First-principles data

With DFT-r2SCAN, we obtain for orthorhombic scandium tungsten boride (ScWB₄) (Pbam, No. 55) a bulk elastic modulus of 239 GPa. With DFT-r2SCAN, we obtain for KInSb4 (Pnma) a magnetization M of 0.00 μB/atom. Calculations on monoclinic Sn₄TeSe₃ (Pm, No. 6) with r2SCAN+rVV10 yield a bulk elastic modulus of 29 GPa. With Boltzmann equation in the hybrid HSE06, we obtain for trigonal Be₆Al₄Si₈C₁₁N₄ (P3m1, No. 156) (temperature: 300) an average lattice thermal conductivity at room temperature from the Boltzmann transport equation (HSE06) of 123.74 W/(m K), a mode-averaged relative phonon linewidth ⟨Γ/ω⟩ (HSE06 + BTE, 300 K) of 0.31 % and a coherence (tunnelling) conductivity normalised to total κL at room temperature (HSE06 + BTE) of 0.45 %. With r2SCAN+U, we obtain for rhombohedral bismuth copper iron oxide (Bi₂CuFeO₆) (R3, No. 146) a bulk elastic modulus of 120 GPa. Calculations on tetragonal Ba₂InO₃F (P4/nmm, No. 129) with DFT-HSE06 yield a calculated band gap Eg of 3.62 eV. In experiments on Ba2InO3F (P4/nmm), the band gap is 4.28 eV (powder, diffuse reflectance). With DFT-r2SCAN, we obtain for the (0001) surface plane of rhombohedral platinum telluride (PtTe) (R-3m, No. 166) a surface energy σ of 0.13 J m⁻². Calculations on trigonal strontium zinc aluminum germanide (SrZn₂Al₂Ge₂) (P-3m1, No. 164) with DFT-r2SCAN yield a volume per atom of 22.1 A^3/atom. With r2SCAN+rVV10, we obtain for monoclinic barium strontium platinum hydride (BaSr₂Pt₃H₁₂) (C2/c, No. 15) a magnetization M of 0.00 μB/atom. With DFT-r2SCAN, we obtain for HgZnI4 (I41cd) a ΔEf of -0.54 eV/atom. With DFT-r2SCAN, we obtain for cubic Ti₂TcFe intermetallic (Fm-3m, No. 225) a volume per atom of 13.9 A^3/atom. With DFT-r2SCAN, we obtain for the (102) surface plane of tetragonal Cd₂OSe (I-42d, No. 122) an E_vac − E_VBM of 5.81 eV.